Computed values

monoclinic Sn<sub>4</sub>Ni<sub>3</sub> in C2/m (external pressure of 20 GPa) was studied in DFT (PBEsol), where its volume per atom equals 15.4 Å³ per atom. As measured, Sn4Ni3 (C2/m) at ambient pressure has a volume of 17.86 Å³/atom (diffraction).

orthorhombic Pt<sub>3</sub>Ir in Pmmm was studied in r²SCAN+SOC, where its volume per atom equals 15.0 Å³ per atom.

Within DFT (r2SCAN), orthorhombic Cu<sub>4</sub>Si in Cmmm is found to have a volume per atom of 12.8 Å³ per atom.

tetragonal Zn<sub>2</sub>GeSiN<sub>4</sub> in I-42m (-3% uniaxial deformation along [001]) was studied in DFT (PBEsol), where its volume per atom equals 10.6 Å³ per atom.

Within DFT (r2SCAN), Sc4GaN5 in Immm is found to have a volume per atom of 11.0 Å³ per atom.

GeH4 in I-43m was studied in r²SCAN+D3(BJ) (remark: doubtful: two programs disagree under rev-vdW-DF2), where its volume per atom equals 13.9 Å³ per atom.

tetragonal CuPS<sub>3</sub> in P4<sub>2</sub>/mnm was studied in DFT (LDA), where its volume per atom equals 19.4 Å³ per atom.

Zn7S4TeSe2 in Cm was studied in SevenNet-l3i5 (machine-learned potential), where its volume per atom equals 22.4 Å³ per atom.

Within DFT (r2SCAN), tetragonal Sn<sub>2</sub>Cu in I4/mcm is found to have a volume per atom of 20.8 Å³ per atom.

Within optB88-vdW, trigonal Al<sub>3</sub>Hg<sub>3</sub>S<sub>3</sub>IBr<sub>2</sub> in P31m is found to have a volume per atom of 28.6 Å³ per atom.

Within DFT (r2SCAN), Mg2ZnSSeTe in C2 is found to have a volume per atom of 25.9 Å³ per atom.

hexagonal ZnAuTi<sub>4</sub>C<sub>2</sub> in P-6m2 was studied in SevenNet-0 (machine-learned potential), where its volume per atom equals 14.2 Å³ per atom.